Pr5Ga3 (P4/ncc): theory against experiment

Volume: experiment: 28.56 Å³/atom (diffraction) | calculated: DFT-r2SCAN 29.01 Å³/atom